AuRb (Pm-3m); r2SCAN+rVV10; calculated direct band gap: 1.70 eV
BiAuK2 (Cmcm); HSE06; calculated direct band gap: 1.55 eV; D_calc: 5.54 g/cm³; formation energy with respect to competing phases: -40 meV/atom
HfLu2N3Cl (P-6m2); HSE06; calculated direct band gap: 3.04 eV
GaLi3Cs2O4 (Ibam); HSE06; calculated direct band gap: 5.54 eV
V2O5 (Fdd2); HSE06; calculated direct band gap: 4.25 eV; vs measured: V2O5 (Pmmn): smallest direct gap = 2.3 eV (powder, diffuse reflectance)
SI2O6 (C2/c); HSE06; calculated direct band gap: 3.23 eV
NaAuTe4 (P2/c); HSE06; calculated direct band gap: 1.19 eV
Rb2NaInF6 (Fm-3m); PBE0; calculated direct band gap: 8.48 eV; D_calc: 4.20 g/cm³; formation energy with respect to competing phases: -32 meV/atom